{"compound": "Te1 Zr1", "space_group": "P4/nmm", "method": "HSE06", "V/N [Å^3/atom]": 25.3, "experimental value": "Te1 Zr1 (P-6m2): volume 23.63 Å³/atom (diffraction)"}
{"compound": "Bi1 S4 Sb3 Te2", "space_group": "Cm", "system": "+2% [010] uniaxial strain", "method": "rVV10", "V/N [Å^3/atom]": 28.5}
{"compound": "ferroselite (FeSe2)", "system": "under 4 GPa", "method": "LDA", "V/N [Å^3/atom]": 15.1, "experimental value": "FeSe2 (Pnnm) at ambient pressure: volume 16.52 Å³/atom (198 K, diffraction)"}
{"compound": "Mg2ZnCu3", "space_group": "R-3m", "method": "SevenNet-0 (machine-learned potential)", "V/N [Å^3/atom]": 14.8}
{"compound": "Al2 In1 N3", "space_group": "P-3m1", "system": "+1.6% [11-20] uniaxial strain", "method": "SG4", "V/N [Å^3/atom]": 9.8}
{"compound": "Al2 B2 Ca1 O7", "space_group": "R32", "system": "under 8 GPa", "method": "r2SCAN", "V/N [Å^3/atom]": 12.3}
{"compound": "B1 Hg2", "space_group": "P-3m1", "method": "HSE06", "V/N [Å^3/atom]": 18.8}
{"compound": "Co2 Fe1 La1", "space_group": "C2/m", "method": "r2SCAN", "V/N [Å^3/atom]": 18.4}
{"compound": "Cu1 K1 S1", "space_group": "Cmcm", "method": "r2SCAN+D3(BJ)-ATM", "V/N [Å^3/atom]": 29.5}
{"compound": "Mg1 Zn1 Zr1", "space_group": "P4/nmm", "method": "HSE12s", "V/N [Å^3/atom]": 20.0}
{"compound": "Cd1 Cu2 Ge1 Se2 Te2", "space_group": "Fmm2", "method": "r2SCAN", "V/N [Å^3/atom]": 25.8}
{"compound": "ScAgNiSn", "space_group": "F-43m", "method": "vdW-DF3-opt1", "V/N [Å^3/atom]": 16.8}
{"compound": "Cd1 Sn1 Te4 Zn2", "space_group": "I-4", "system": "-1.5% [001] uniaxial strain", "method": "PBEsol+D3(BJ)", "V/N [Å^3/atom]": 33.1}
{"compound": "Be4 Cd1 Te5", "space_group": "I-4m2", "system": "+0.8% [001] uniaxial strain", "method": "GFN1-xTB (tight binding)", "V/N [Å^3/atom]": 23.7}
{"compound": "ordered Hf0.5Zr0.5O", "space_group": "P321", "method": "PBEsol", "V/N [Å^3/atom]": 12.4}
{"compound": "F4 Mg1 Rb1 Tl1", "space_group": "I4mm", "method": "PBEsol", "V/N [Å^3/atom]": 16.2}
{"compound": "Ag1 I2 Tl1", "space_group": "I4/mcm", "method": "optPBE-vdW", "V/N [Å^3/atom]": 35.6, "experimental value": "volume 33.30 Å³/atom (diffraction)"}
{"compound": "Au1 In2 Li1 O4", "space_group": "P-6m2", "system": "under 4 GPa", "method": "HISS", "V/N [Å^3/atom]": 13.4}
{"compound": "Ni1 Si4 Ti1", "space_group": "R-3m", "method": "SCAN+rVV10", "V/N [Å^3/atom]": 14.4}
{"compound": "As1 Ga1 In5 P1 Sb4", "space_group": "Cm", "method": "PBEsol", "V/N [Å^3/atom]": 30.8}
{"compound": "Al1 Ba1 Zn2", "space_group": "R-3m", "method": "PBEsol", "V/N [Å^3/atom]": 24.2}
{"compound": "ordered CuAlSe0.5S1.5", "space_group": "C2", "system": "+1% [010] uniaxial strain", "method": "SOGGA", "V/N [Å^3/atom]": 18.7}
{"compound": "Mo1 Ni2 P2", "space_group": "P-3m1", "method": "r2SCAN", "V/N [Å^3/atom]": 13.0}
{"compound": "MgPd3Ag2", "space_group": "P-3m1", "method": "EAM (force field)", "V/N [Å^3/atom]": 16.7}
{"compound": "KH4WNS4", "space_group": "I-4", "method": "rev-vdW-DF2", "V/N [Å^3/atom]": 19.6}
{"compound": "Ag2 Cu1 Te4 V1", "space_group": "P-42m", "method": "PET-MAD-S 1.6 (machine-learned potential)", "V/N [Å^3/atom]": 30.7}
{"compound": "TiIr2Al", "space_group": "Fm-3m", "method": "SOGGA", "V/N [Å^3/atom]": 14.0}
{"compound": "Pt1 Rh1 Sc1 Sn1", "space_group": "I-4m2", "method": "r2SCAN+rVV10", "V/N [Å^3/atom]": 16.8}
{"compound": "spinel Si3N4", "method": "PBE0", "V/N [Å^3/atom]": 8.2, "experimental value": "Si3N4 (P63/m): volume 10.39 Å³/atom (200 K, diffraction)"}
{"compound": "Ir1 Mo2 Rh1", "space_group": "P4/mmm", "method": "HSEsol", "V/N [Å^3/atom]": 14.1}
{"compound": "α-RbN3", "method": "optPBE-vdW", "V/N [Å^3/atom]": 19.0}
{"compound": "Ba2TiSnS6", "space_group": "Fm-3m", "method": "MACE-MPA-0 (machine-learned potential)", "V/N [Å^3/atom]": 24.0}